Relaxed structures from a DFT study of Re on Pb's site in PbTiO3 (P4mm)

They can include metastable forms and reference structures, such as a clean host or a free molecule. Learned potentials proposed many of the starting structures, and made any amorphous part.

A periodic cell (O36Pb11ReTi12, charge +4, net moment 1 μB), relaxed in DD-RSH-CAM:
60
Lattice="7.6846 -3.8423 4.4826 3.8423 7.6846 -4.4826 -3.8423 7.6846 4.4826" pbc="T T T"
Re 3.888 7.576 -3.497
O 3.889 5.828 -2.768
Ti 5.893 5.571 -2.18
O 1.889 9.6 -0.709
O 2.044 1.942 -0.62
O 1.913 5.586 -0.621
O 5.824 5.608 -0.468
Pb 0.152 3.685 -0.006
Pb 0.116 7.778 0.037
Pb 7.677 3.734 0.118
Pb 3.869 3.795 0.13
Pb 7.552 7.572 0.088
Pb 3.838 7.653 0.227
Pb 3.902 11.401 0.171
O 0.03 1.692 1.612
O 9.784 3.743 1.634
O -0.021 5.712 1.632
O 0.022 9.555 1.617
O 1.778 -0.089 1.75
O 5.756 -0.017 1.745
O 1.875 3.767 1.704
O 3.821 5.69 1.719
O 7.687 5.654 1.686
O 1.919 7.643 1.656
O 5.76 7.618 1.662
O 3.83 9.563 1.677
O 3.859 1.814 1.801
O 7.678 1.867 1.786
O 5.757 3.717 1.769
O 1.905 11.49 1.791
Ti 1.863 5.738 2.115
Ti 5.72 5.696 2.129
Ti 9.511 5.857 2.063
Ti 9.519 1.728 2.162
Ti 5.77 1.872 2.231
Ti 2.028 1.975 2.184
Ti 1.908 9.545 2.162
Ti 5.802 9.555 2.175
O 1.859 5.778 3.83
O 5.825 5.81 3.842
O 1.873 1.963 3.88
O 5.707 9.43 3.862
O 1.867 9.472 3.881
O 5.729 -1.94 3.968
O 5.788 1.851 4.039
Pb 7.585 7.53 4.523
Pb 3.705 3.945 4.647
Pb 3.826 7.59 4.585
Pb 0.165 7.655 4.612
Ti 5.777 1.918 5.904
O 3.868 1.852 6.098
O 5.795 3.779 6.096
O 5.791 -0.022 6.172
O 1.879 3.821 6.19
O 3.847 5.752 6.232
O 5.821 7.617 6.166
O -0.02 5.762 6.292
Ti 5.78 5.656 6.652
Ti 1.946 5.715 6.756
O 4.026 3.611 8.319

A periodic cell (O36Pb11ReTi12, charge +3, net moment 2 μB), relaxed in DD-RSH-CAM with forces of up to 0.10 eV/Å left:
60
Lattice="7.6846 -3.8423 4.4826 3.8423 7.6846 -4.4826 -3.8423 7.6846 4.4826" pbc="T T T"
Re 3.842 7.346 -3.866
O 3.851 5.781 -2.805
Ti 5.891 5.655 -2.302
O 2.044 9.547 -0.74
O 1.976 1.883 -0.65
O 1.843 5.712 -0.562
O 5.855 5.697 -0.589
Pb 3.842 3.878 0.13
Pb 7.644 3.858 0.115
Pb 0.008 7.693 0.125
Pb 7.692 7.709 0.116
Pb 0.006 11.377 0.114
Pb 3.929 11.413 0.104
Pb 3.9 7.744 0.213
O -0.016 1.515 1.286
O 1.719 -0.117 1.585
O 5.778 0 1.629
O 9.807 3.716 1.588
O 0.022 9.582 1.638
O 3.776 1.837 1.67
O 7.696 1.929 1.719
O 1.783 3.804 1.669
O 5.733 3.814 1.662
O 7.733 5.647 1.689
O 3.84 5.729 1.709
O 1.947 7.693 1.699
O 1.898 11.515 1.683
O -0.091 5.832 1.819
O 5.841 7.73 1.804
O 3.918 9.646 1.781
Ti 1.91 1.933 1.991
Ti 9.585 5.785 2.044
Ti 5.739 1.925 2.112
Ti 1.875 5.781 2.12
Ti 5.751 5.785 2.132
Ti 9.494 1.824 2.211
Ti 1.951 9.582 2.172
Ti 5.923 9.752 2.204
O 1.754 1.894 3.694
O 5.716 -1.909 3.822
O 5.759 1.885 3.818
O 5.781 5.747 3.84
O 1.967 5.797 3.828
O -2.491 6.32 3.875
O 1.876 9.569 3.876
O 6.369 10.154 3.882
Pb 3.863 3.935 4.474
Pb 0.034 7.703 4.538
Pb 7.581 0.092 4.57
Pb 3.769 7.611 4.598
O 3.854 1.947 6.021
O 1.944 3.846 6.053
O 5.729 3.865 6.069
O 3.852 5.791 6.123
O 5.79 -0.018 6.226
O -0.005 5.777 6.161
O 5.819 7.696 6.166
Ti 1.939 5.781 6.611
Ti 5.762 5.77 6.628
Ti 5.656 2.113 6.668

A periodic cell (O36Pb11ReTi12, charge +1), relaxed in DD-RSH-CAM with forces of up to 0.31 eV/Å left:
60
Lattice="7.6846 -3.8423 4.4826 3.8423 7.6846 -4.4826 -3.8423 7.6846 4.4826" pbc="T T T"
Re 4.094 7.942 -3.532
O 3.935 6.05 -2.888
Ti 5.857 5.662 -2.378
O 5.799 5.73 -0.668
O 1.944 5.909 -0.709
O 1.822 9.647 -0.659
O 1.487 1.475 -0.388
Pb 7.711 3.844 0.046
Pb 3.874 3.893 0.125
Pb 3.831 7.727 0.125
Pb 7.623 7.767 0.054
Pb 3.903 11.446 0.112
Pb -0.04 7.706 0.179
Pb -0.066 11.427 0.18
O 2.063 -0.09 1.637
O 5.811 -0.01 1.639
O 3.86 1.924 1.566
O -0.089 2.08 1.627
O 1.922 3.872 1.566
O 5.753 3.86 1.582
O 9.889 3.967 1.556
O 7.686 5.72 1.625
O 3.84 5.771 1.619
O 5.777 7.686 1.643
O 7.75 2.025 1.656
O -0.031 5.778 1.661
O 1.905 7.689 1.686
O 3.828 9.617 1.701
O 1.845 11.494 1.715
O -0.085 9.549 1.871
Ti 1.905 1.912 1.997
Ti 5.738 1.946 2.038
Ti 9.598 1.913 2.078
Ti 1.915 5.737 2.096
Ti 5.753 5.773 2.08
Ti 9.503 5.869 2.107
Ti 1.905 9.564 2.188
Ti 5.774 9.595 2.19
O 1.893 1.901 3.727
O 5.731 1.946 3.748
O 5.768 -1.852 3.845
O 1.935 5.716 3.806
O 5.79 5.789 3.786
O -1.88 5.701 3.89
O 5.738 9.506 3.888
O 2.002 9.577 3.894
Pb 7.593 0.119 4.547
Pb 3.801 3.779 4.599
Pb 0.122 7.603 4.569
Pb 3.9 7.653 4.62
O 5.716 0.046 6.133
O 3.824 1.912 6.156
O 1.942 3.824 6.17
O 5.715 3.84 6.204
O 0.048 5.708 6.154
O 3.893 5.763 6.178
O 5.81 7.704 6.329
Ti 1.957 5.744 6.643
Ti 5.725 1.914 6.686
Ti 5.648 5.594 6.831

A periodic cell (O36Pb11ReTi12, net moment 3 μB), relaxed in DD-RSH-CAM with forces of up to 0.14 eV/Å left:
60
Lattice="7.6846 -3.8423 4.4826 3.8423 7.6846 -4.4826 -3.8423 7.6846 4.4826" pbc="T T T"
Re 3.873 7.65 -2.915
O 3.818 5.633 -2.754
Ti 5.795 5.743 -2.425
O 1.826 5.737 -0.704
O 5.834 5.742 -0.709
O 1.848 9.664 -0.7
O 1.949 1.971 -0.588
Pb 3.847 3.878 0.044
Pb 7.667 3.88 0.044
Pb -0.049 3.899 0.064
Pb -0.044 7.689 0.128
Pb 7.652 7.743 0.083
Pb -0.03 11.474 0.095
Pb 3.867 11.518 0.116
Pb 3.854 7.726 0.241
O 7.65 1.903 1.604
O 3.875 1.979 1.579
O 1.934 3.894 1.584
O 5.78 3.877 1.609
O 3.843 5.801 1.601
O 7.657 5.807 1.62
O 1.915 7.698 1.615
O 5.753 7.712 1.633
O 1.948 11.489 1.631
O 2.05 0.02 1.695
O 5.738 -0.005 1.652
O -0.016 1.986 1.69
O 9.538 3.863 1.695
O -0.019 5.774 1.661
O -0.02 9.611 1.678
O 3.849 9.585 1.655
Ti 1.98 1.992 2.027
Ti 5.758 1.941 2.064
Ti 9.533 1.876 2.071
Ti 1.9 5.765 2.075
Ti 5.759 5.763 2.083
Ti 9.531 5.849 2.077
Ti 1.903 9.622 2.109
Ti 5.782 9.63 2.202
O 1.993 1.992 3.733
O 5.764 1.947 3.775
O 1.924 5.755 3.78
O 5.765 5.764 3.79
O 1.919 9.616 3.816
O 5.686 -1.855 3.877
O -1.887 5.734 3.899
O 5.731 9.557 3.899
Pb 3.831 7.644 4.594
Pb 0.053 7.66 4.555
Pb 3.824 3.841 4.661
O 5.735 0.051 6.137
O 0.034 5.73 6.098
O 5.703 7.641 6.138
O 3.83 1.931 6.196
O 1.908 3.829 6.195
O 5.757 3.846 6.191
O 3.818 5.753 6.19
Ti 5.739 1.947 6.681
Ti 5.731 5.75 6.679
Ti 1.916 5.763 6.659

A periodic cell (O36Pb11ReTi12, charge -1, net moment 2 μB), relaxed in DD-RSH-CAM:
60
Lattice="7.6846 -3.8423 4.4826 3.8423 7.6846 -4.4826 -3.8423 7.6846 4.4826" pbc="T T T"
Re 3.822 7.7 -2.948
O 3.85 5.673 -2.836
Ti 5.798 5.733 -2.427
O 1.907 5.754 -0.724
O 5.796 5.776 -0.713
O 1.919 9.618 -0.698
O 2.007 2.002 -0.624
Pb -0.018 3.904 0.06
Pb 3.833 3.86 0.085
Pb 7.648 3.877 0.064
Pb -0.019 7.682 0.144
Pb 3.863 7.713 0.09
Pb 7.675 7.714 0.14
Pb 0.009 11.47 0.079
Pb 3.875 11.506 0.131
O 2.008 -0.005 1.624
O 5.735 -0.017 1.65
O 7.653 1.875 1.621
O 0 2.04 1.625
O 3.865 1.955 1.604
O 9.482 3.846 1.644
O 1.94 3.878 1.593
O 5.793 3.857 1.63
O -0.003 5.749 1.638
O 7.66 5.789 1.626
O 0.003 9.612 1.649
O 1.936 11.496 1.648
O 3.853 5.746 1.685
O 1.885 7.682 1.681
O 5.795 7.705 1.722
O 3.852 9.623 1.724
Ti 9.578 1.899 2.041
Ti 1.945 1.952 2.036
Ti 5.757 1.932 2.077
Ti 1.934 5.762 2.106
Ti 5.759 5.77 2.124
Ti 9.59 5.781 2.064
Ti 1.934 9.594 2.127
Ti 5.766 9.603 2.229
O 1.936 1.945 3.748
O 5.76 1.939 3.789
O 1.903 5.734 3.814
O 5.788 5.742 3.834
O 1.907 9.601 3.837
O 5.678 -1.847 3.874
O -1.827 5.683 3.874
O 5.712 9.544 3.927
Pb 0.043 7.658 4.55
Pb 3.842 7.655 4.613
Pb 3.83 3.822 4.692
O 5.73 0.039 6.12
O 0.024 5.728 6.119
O 5.741 7.648 6.113
O 3.84 1.942 6.209
O 1.919 3.833 6.202
O 5.785 3.84 6.181
O 3.835 5.756 6.195
Ti 5.764 5.759 6.647
Ti 5.762 1.918 6.661
Ti 1.924 5.755 6.661

A periodic cell (O36Pb11ReTi12, charge -2, net moment 1 μB), relaxed in DD-RSH-CAM with forces of up to 0.10 eV/Å left:
60
Lattice="7.6846 -3.8423 4.4826 3.8423 7.6846 -4.4826 -3.8423 7.6846 4.4826" pbc="T T T"
Re 3.832 7.693 -2.969
O 3.756 5.685 -2.892
Ti 5.742 5.791 -2.344
O 2.005 2.018 -0.665
O 1.878 5.735 -0.73
O 5.742 5.806 -0.569
O 1.934 9.58 -0.552
Pb -0.048 3.875 0.091
Pb 3.862 3.888 0.06
Pb 7.65 3.927 0.061
Pb -0.014 7.702 0.127
Pb 3.862 7.724 0.06
Pb 0.037 11.483 0.072
Pb 7.687 7.677 0.177
Pb 3.822 11.546 0.174
O 5.743 0.007 1.632
O 1.996 0.1 1.582
O 7.635 1.875 1.607
O 0.075 2.015 1.589
O 3.866 1.978 1.609
O 5.771 3.843 1.612
O 9.509 3.772 1.589
O 1.937 3.893 1.605
O -0.003 5.768 1.639
O 7.638 5.762 1.622
O -0.027 9.606 1.619
O 1.897 11.49 1.629
O 3.83 5.748 1.686
O 1.869 7.681 1.687
O 5.793 7.717 1.732
O 3.854 9.636 1.734
Ti 9.518 1.849 2.037
Ti 5.753 1.936 2.077
Ti 1.994 2.02 2.07
Ti 1.927 5.787 2.111
Ti 5.753 5.775 2.086
Ti 1.924 9.616 2.08
Ti 9.614 5.756 2.158
Ti 5.755 9.61 2.219
O 5.763 1.941 3.786
O 1.952 1.97 3.779
O 5.772 5.74 3.801
O 1.906 5.762 3.822
O 1.883 9.622 3.795
O 5.675 -1.833 3.855
O -1.835 5.706 3.866
O 5.686 9.536 3.908
Pb 0.007 7.652 4.558
Pb 3.816 7.651 4.569
Pb 3.822 3.829 4.686
O 5.753 0.067 6.127
O 0.046 5.767 6.112
O 5.71 7.643 6.086
O 3.84 1.955 6.204
O 1.923 3.846 6.196
O 5.772 3.843 6.156
O 3.824 5.762 6.156
Ti 5.759 1.921 6.648
Ti 1.904 5.771 6.636
Ti 5.753 5.757 6.615

A periodic cell (O36Pb11ReTi12, charge -3), relaxed in DD-RSH-CAM with forces of up to 0.13 eV/Å left:
60
Lattice="7.6846 -3.8423 4.4826 3.8423 7.6846 -4.4826 -3.8423 7.6846 4.4826" pbc="T T T"
O 3.837 5.648 -2.937
Re 3.834 7.693 -2.861
Ti 5.701 5.827 -2.348
O 1.998 2.016 -0.691
O 1.897 5.745 -0.646
O 5.788 5.779 -0.616
O 1.904 9.624 -0.609
Pb 3.85 7.696 -0.157
Pb 0.017 11.505 0.046
Pb 0.016 3.88 0.056
Pb 7.643 3.891 0.053
Pb 3.795 3.818 0.163
Pb -0.01 7.69 0.159
Pb 7.703 7.661 0.185
Pb 3.81 11.565 0.177
O 2.04 0.012 1.533
O -0.012 2.056 1.542
O 9.473 3.852 1.546
O 5.745 0.009 1.625
O 3.849 1.945 1.628
O 7.655 1.908 1.626
O 5.776 3.846 1.642
O 1.893 3.857 1.621
O -0.017 5.746 1.615
O 7.669 5.751 1.643
O -0.012 9.63 1.612
O 1.9 11.529 1.644
O 1.816 7.685 1.745
O 3.835 5.695 1.769
O 5.835 7.695 1.768
O 3.836 9.675 1.763
Ti 1.861 1.885 2.139
Ti 5.752 1.939 2.091
Ti 9.645 1.977 2.106
Ti 9.649 5.715 2.14
Ti 1.937 5.769 2.12
Ti 5.746 5.781 2.129
Ti 1.933 9.611 2.106
Ti 5.741 9.598 2.164
O 5.676 -1.841 3.813
O 5.751 1.935 3.802
O -1.838 5.709 3.819
O 1.876 5.734 3.829
O 5.786 5.748 3.84
O 1.885 9.631 3.818
O 1.938 1.954 3.863
O 5.71 9.568 3.857
Pb 0.013 7.683 4.535
Pb 3.807 3.831 4.648
Pb 3.87 7.731 4.626
O 5.733 0.02 6.134
O 5.788 3.853 6.135
O 0.005 5.765 6.118
O 3.834 5.777 6.143
O 5.745 7.681 6.093
O 3.847 1.958 6.16
O 1.925 3.859 6.155
Ti 5.761 1.914 6.607
Ti 1.904 5.776 6.604
Ti 5.761 5.792 6.582

A periodic cell (O36Pb11ReTi12, charge +3), relaxed in DD-RSH-CAM with forces of up to 0.29 eV/Å left:
60
Lattice="7.6846 -3.8423 4.4826 3.8423 7.6846 -4.4826 -3.8423 7.6846 4.4826" pbc="T T T"
O 3.822 5.991 -2.809
Ti 5.774 5.784 -2.191
O 2.054 1.98 -0.762
O 1.982 9.632 -0.681
O 1.945 5.674 -0.586
O 5.735 5.716 -0.473
Pb 0.203 3.594 0.036
Pb 0.162 7.827 0.026
Pb 7.533 7.616 0.121
Pb 0.022 11.573 0.149
Pb 3.829 3.785 0.194
Pb 7.531 3.786 0.155
Pb 3.843 7.69 0.199
Pb 3.841 11.502 0.186
Re 11.037 3.749 0.288
O 0.016 1.562 1.48
O 9.568 3.782 1.634
O 0.05 9.624 1.559
O 7.659 1.873 1.749
O 1.845 3.746 1.696
O 7.705 5.739 1.684
O -0.015 5.769 1.669
O 1.938 7.705 1.686
O 5.775 7.726 1.739
O 3.875 9.698 1.743
O 1.848 11.595 1.724
O 5.773 -0.046 1.795
O 3.889 1.897 1.771
O 5.787 3.778 1.806
O 3.834 5.717 1.758
O 2.151 -0.057 1.971
Ti 1.882 5.764 2.119
Ti 9.582 5.834 2.095
Ti 5.874 9.684 2.095
Ti 1.929 1.814 2.196
Ti 9.594 1.843 2.195
Ti 5.79 1.875 2.227
Ti 5.742 5.77 2.162
Ti 1.937 9.624 2.163
O 1.915 5.773 3.833
O 6.036 10.005 3.834
O 6.16 -2.46 3.863
O 1.828 1.917 3.899
O 5.799 5.813 3.865
O 1.87 9.581 3.873
O 5.816 1.872 4.028
O -2.938 7.124 4.007
Pb 3.791 3.987 4.42
Pb 3.787 7.653 4.625
Pb 0.015 7.685 4.741
Ti 5.829 1.956 5.884
O 3.881 1.884 6.039
O 1.994 3.841 5.981
O 5.809 3.828 5.972
O 5.853 -0.039 6.111
O 3.862 5.775 6.057
O 5.835 7.712 6.1
O 0.077 5.659 6.354
Ti 5.824 5.726 6.511
Ti 1.988 5.639 6.636

A periodic cell (O36Pb11ReTi12, charge +1, net moment 2 μB), relaxed in DD-RSH-CAM with forces of up to 0.15 eV/Å left:
60
Lattice="7.6846 -3.8423 4.4826 3.8423 7.6846 -4.4826 -3.8423 7.6846 4.4826" pbc="T T T"
Re 4.114 7.962 -3.507
O 3.926 6.006 -2.913
Ti 5.846 5.67 -2.392
O 5.788 5.721 -0.684
O 1.944 5.913 -0.721
O 1.815 9.635 -0.673
O 1.423 1.403 -0.397
Pb 7.738 3.854 0.046
Pb 3.895 3.913 0.104
Pb 7.628 7.753 0.058
Pb 3.884 11.446 0.121
Pb -0.038 7.71 0.17
Pb 3.817 7.722 0.17
Pb -0.064 11.446 0.186
O 9.844 3.961 1.528
O 5.801 -0.013 1.632
O 3.869 1.943 1.56
O 7.743 2.015 1.65
O 1.941 3.881 1.561
O 5.756 3.867 1.585
O 7.678 5.738 1.616
O 3.842 5.781 1.611
O 5.771 7.691 1.645
O 2.105 -0.076 1.674
O -0.074 2.112 1.665
O -0.029 5.774 1.656
O 1.91 7.689 1.678
O 3.829 9.607 1.703
O 1.852 11.483 1.706
O -0.092 9.542 1.888
Ti 1.945 1.95 2.029
Ti 5.749 1.947 2.032
Ti 9.599 1.908 2.068
Ti 1.91 5.738 2.094
Ti 5.761 5.774 2.085
Ti 9.508 5.859 2.097
Ti 1.894 9.571 2.196
Ti 5.78 9.599 2.195
O 5.741 1.943 3.743
O 5.751 -1.835 3.843
O 1.929 1.936 3.754
O 1.936 5.715 3.804
O 5.791 5.784 3.79
O -1.869 5.691 3.891
O 5.743 9.511 3.894
O 1.997 9.58 3.898
Pb 7.584 0.116 4.548
Pb 3.796 3.778 4.598
Pb 0.114 7.595 4.573
Pb 3.899 7.652 4.621
O 5.71 0.051 6.119
O 0.05 5.692 6.141
O 3.827 1.914 6.164
O 1.944 3.822 6.179
O 5.715 3.836 6.193
O 3.887 5.76 6.171
O 5.799 7.692 6.328
Ti 1.949 5.744 6.642
Ti 5.726 1.907 6.688
Ti 5.634 5.579 6.828

A periodic cell (O36Pb11ReTi12, charge +2, net moment 3 μB), relaxed in HSE06:
60
Lattice="7.6846 -3.8423 4.4826 3.8423 7.6846 -4.4826 -3.8423 7.6846 4.4826" pbc="T T T"
Re 3.85 8.076 -3.853
O 3.828 5.918 -3.157
Ti 5.737 5.734 -2.415
O 5.586 5.735 -0.697
O 2.031 5.801 -0.701
O 1.865 9.675 -0.602
O 1.492 1.431 -0.547
Pb 7.674 3.78 0.057
Pb 3.905 3.919 0.083
Pb 0.013 3.981 0.078
Pb -0.009 7.72 0.125
Pb 3.815 7.695 0.107
Pb 7.625 7.761 0.125
Pb 3.813 11.529 0.14
Pb -0.063 11.552 0.097
O 0.006 2.055 1.633
O 5.723 3.835 1.616
O 0.011 5.773 1.635
O 3.832 5.774 1.645
O 5.773 7.682 1.643
O 1.653 0.069 1.699
O 3.844 1.839 1.723
O 7.75 2.028 1.672
O 1.946 3.862 1.674
O 9.868 3.938 1.67
O 7.695 5.719 1.661
O 1.925 7.705 1.684
O 3.815 9.654 1.682
O 1.817 11.54 1.688
O 5.851 -0.043 1.787
O -0.064 9.546 1.848
Ti 5.798 1.893 2.118
Ti 9.643 1.876 2.062
Ti 1.92 5.8 2.137
Ti 5.742 5.75 2.109
Ti 5.737 9.605 2.132
Ti 2.026 2.025 2.167
Ti 9.506 5.867 2.168
Ti 1.885 9.596 2.175
O 5.801 1.949 3.832
O 5.754 5.75 3.82
O 5.684 9.587 3.839
O 6.247 -2.378 3.913
O 1.971 1.961 3.884
O -1.84 5.761 3.854
O 1.901 5.82 3.858
O 1.979 9.603 3.9
Pb 3.86 3.807 4.534
Pb 0.088 7.585 4.641
Pb 3.87 7.647 4.599
O 5.755 0.02 6.117
O 3.837 1.912 6.134
O 5.752 3.825 6.092
O 1.908 3.863 6.104
O 3.868 5.728 6.078
O -0.028 5.819 6.281
O 5.781 7.664 6.26
Ti 5.752 1.931 6.634
Ti 2.067 5.643 6.689
Ti 5.707 5.609 6.716

A periodic cell (O36Pb11ReTi12, charge +2, net moment 3 μB), relaxed in HSE06 with forces of up to 0.11 eV/Å left:
60
Lattice="7.6846 -3.8423 4.4826 3.8423 7.6846 -4.4826 -3.8423 7.6846 4.4826" pbc="T T T"
Re 3.843 7.282 -3.86
O 3.856 5.626 -2.847
Ti 5.865 5.655 -2.29
O 2.071 9.581 -0.695
O 1.975 1.919 -0.641
O 1.89 5.705 -0.564
O 5.842 5.688 -0.568
Pb 3.825 3.87 0.13
Pb 7.679 3.863 0.119
Pb 0.003 7.671 0.12
Pb 7.706 7.704 0.136
Pb 0.018 11.385 0.093
Pb 3.908 11.429 0.105
Pb 3.891 7.728 0.195
O -0.024 1.763 1.308
O 5.786 0.012 1.629
O 0.025 9.587 1.648
O 1.648 -0.088 1.687
O 3.763 1.836 1.686
O 7.71 1.957 1.712
O 9.872 3.744 1.679
O 1.823 3.837 1.676
O 5.731 3.817 1.665
O 7.753 5.645 1.702
O 3.85 5.741 1.715
O 1.945 7.69 1.688
O 1.947 11.502 1.685
O -0.073 5.834 1.834
O 5.845 7.719 1.804
O 3.906 9.617 1.771
Ti 1.864 1.945 2.031
Ti 5.73 1.927 2.116
Ti 1.879 5.782 2.137
Ti 5.762 5.771 2.135
Ti 9.641 5.806 2.071
Ti 9.519 1.821 2.204
Ti 1.955 9.581 2.17
Ti 5.895 9.732 2.204
O 1.75 1.934 3.748
O 5.694 -1.874 3.829
O 5.732 1.912 3.827
O 5.785 5.726 3.853
O 1.955 5.807 3.86
O -2.371 6.252 3.898
O 1.886 9.579 3.889
O 6.248 10.083 3.904
Pb 3.851 3.907 4.493
Pb 0.011 7.713 4.545
Pb 7.612 -0.017 4.556
Pb 3.79 7.622 4.591
O 3.84 1.965 6.036
O 1.908 3.861 6.078
O 5.74 3.864 6.068
O 3.841 5.779 6.124
O 5.771 7.672 6.138
O 5.764 0.024 6.243
O -0.024 5.826 6.162
Ti 1.928 5.786 6.61
Ti 5.758 5.761 6.622
Ti 5.686 2.079 6.676

A periodic cell (O36Pb11ReTi12, charge +2, net moment 1 μB), relaxed in DD-RSH-CAM:
60
Lattice="7.6846 -3.8423 4.4826 3.8423 7.6846 -4.4826 -3.8423 7.6846 4.4826" pbc="T T T"
Re 3.855 8.027 -3.87
O 3.831 6.122 -3.109
Ti 5.773 5.768 -2.411
O 1.993 5.839 -0.723
O 5.6 5.785 -0.712
O 1.405 1.426 -0.575
O 1.812 9.67 -0.595
Pb 7.7 3.8 0.085
Pb 3.915 3.915 0.118
Pb 0.009 3.965 0.115
Pb -0.009 7.713 0.142
Pb 3.806 7.697 0.128
Pb 7.621 7.752 0.147
Pb -0.071 11.513 0.125
Pb 3.822 11.53 0.153
O 1.783 0.06 1.619
O 5.737 3.849 1.628
O 9.748 3.946 1.594
O 0.011 5.772 1.635
O 5.752 7.69 1.639
O 3.857 1.871 1.701
O 7.729 2.011 1.654
O 1.916 3.838 1.671
O 3.829 5.765 1.653
O 7.687 5.76 1.657
O 1.919 7.705 1.705
O 3.805 9.67 1.683
O 1.782 11.577 1.697
O 5.849 -0.05 1.784
O 0 1.915 1.763
O -0.08 9.55 1.844
Ti 5.787 1.889 2.116
Ti 9.607 1.923 2.056
Ti 1.919 5.79 2.14
Ti 5.753 5.758 2.112
Ti 5.737 9.603 2.129
Ti 2.006 1.985 2.158
Ti 9.518 5.841 2.18
Ti 1.875 9.605 2.171
O 5.805 1.934 3.821
O -1.834 5.748 3.84
O 1.9 5.791 3.845
O 5.784 5.777 3.814
O 5.683 9.582 3.822
O 6.343 -2.399 3.877
O 2.001 1.932 3.866
O 1.966 9.61 3.879
Pb 3.865 3.784 4.538
Pb 3.862 7.664 4.596
Pb 0.074 7.593 4.657
O 5.793 -0.005 6.13
O 3.845 1.888 6.147
O 5.743 3.82 6.107
O 1.94 3.852 6.094
O 3.881 5.739 6.053
O 0.007 5.781 6.285
O 5.803 7.708 6.251
Ti 5.759 1.916 6.634
Ti 2.088 5.635 6.678
Ti 5.685 5.605 6.706

A periodic cell (O36Pb11ReTi12, charge +2, net moment 3 μB), relaxed in DD-RSH-CAM with forces of up to 0.20 eV/Å left:
60
Lattice="7.6846 -3.8423 4.4826 3.8423 7.6846 -4.4826 -3.8423 7.6846 4.4826" pbc="T T T"
Re 3.847 8.078 -3.846
O 3.826 5.916 -3.146
Ti 5.731 5.737 -2.416
O 5.576 5.731 -0.713
O 2.032 5.799 -0.717
O 1.501 1.433 -0.555
O 1.87 9.68 -0.626
Pb 7.67 3.774 0.068
Pb 3.912 3.923 0.1
Pb 0.013 3.986 0.087
Pb -0.009 7.725 0.143
Pb 3.813 7.693 0.108
Pb 7.618 7.766 0.147
Pb -0.065 11.547 0.113
Pb 3.815 11.531 0.154
O 0.011 2.05 1.619
O 5.728 3.837 1.618
O 0.013 5.77 1.633
O 3.834 5.777 1.641
O 5.771 7.685 1.642
O 1.647 0.076 1.694
O 3.846 1.839 1.721
O 7.751 2.022 1.671
O 1.942 3.863 1.682
O 9.868 3.941 1.665
O 7.695 5.724 1.665
O 1.924 7.704 1.686
O 3.815 9.655 1.682
O 1.821 11.543 1.691
O 5.851 -0.047 1.783
O -0.065 9.543 1.846
Ti 5.795 1.892 2.115
Ti 9.644 1.875 2.06
Ti 1.924 5.801 2.14
Ti 5.745 5.75 2.112
Ti 5.732 9.605 2.132
Ti 2.028 2.027 2.161
Ti 9.51 5.867 2.159
Ti 1.885 9.597 2.175
O 5.802 1.951 3.816
O 5.748 5.746 3.809
O -1.842 5.763 3.844
O 1.909 5.821 3.847
O 5.681 9.59 3.828
O 6.236 -2.371 3.906
O 1.976 1.968 3.866
O 1.978 9.603 3.887
Pb 3.859 3.805 4.55
Pb 3.875 7.641 4.61
Pb 0.093 7.579 4.651
O 5.759 0.023 6.127
O 3.835 1.911 6.143
O 5.752 3.821 6.099
O 1.91 3.862 6.11
O 3.868 5.724 6.092
O -0.034 5.812 6.273
O 5.78 7.666 6.255
Ti 5.755 1.93 6.635
Ti 2.069 5.639 6.695
Ti 5.706 5.6 6.718

A periodic cell (O36Pb11ReTi12, charge +1, net moment 2 μB), relaxed in DD-RSH-CAM:
60
Lattice="7.6846 -3.8423 4.4826 3.8423 7.6846 -4.4826 -3.8423 7.6846 4.4826" pbc="T T T"
Re 4.1 7.947 -3.527
O 3.933 6.044 -2.894
Ti 5.855 5.665 -2.381
O 5.804 5.73 -0.671
O 1.938 5.908 -0.704
O 1.822 9.649 -0.658
O 1.472 1.456 -0.387
Pb 7.717 3.847 0.049
Pb 3.878 3.901 0.117
Pb 3.825 7.721 0.128
Pb 7.624 7.761 0.055
Pb 3.897 11.447 0.11
Pb -0.035 7.708 0.176
Pb -0.067 11.435 0.185
O 2.075 -0.086 1.637
O 5.807 -0.009 1.636
O 3.866 1.932 1.567
O -0.084 2.087 1.628
O 1.93 3.875 1.567
O 5.753 3.861 1.584
O 9.884 3.966 1.551
O 7.688 5.72 1.63
O 3.842 5.774 1.62
O 5.772 7.687 1.638
O 7.751 2.023 1.658
O -0.031 5.775 1.659
O 1.907 7.692 1.686
O 3.828 9.615 1.694
O 1.844 11.494 1.715
O -0.089 9.548 1.878
Ti 1.913 1.92 1.995
Ti 5.742 1.947 2.038
Ti 9.599 1.914 2.083
Ti 1.915 5.739 2.092
Ti 5.756 5.774 2.082
Ti 9.505 5.866 2.108
Ti 1.903 9.567 2.191
Ti 5.775 9.595 2.19
O 1.9 1.907 3.726
O 5.73 1.947 3.749
O 5.756 -1.851 3.841
O 1.939 5.715 3.803
O 5.788 5.786 3.786
O -1.882 5.69 3.888
O 5.74 9.511 3.886
O 2 9.578 3.895
Pb 7.594 0.113 4.55
Pb 3.806 3.786 4.603
Pb 0.116 7.602 4.569
Pb 3.901 7.652 4.621
O 5.711 0.043 6.13
O 0.046 5.702 6.15
O 3.823 1.913 6.154
O 1.944 3.822 6.168
O 5.714 3.838 6.209
O 3.892 5.765 6.183
O 5.808 7.707 6.333
Ti 1.951 5.743 6.641
Ti 5.725 1.906 6.685
Ti 5.646 5.589 6.833
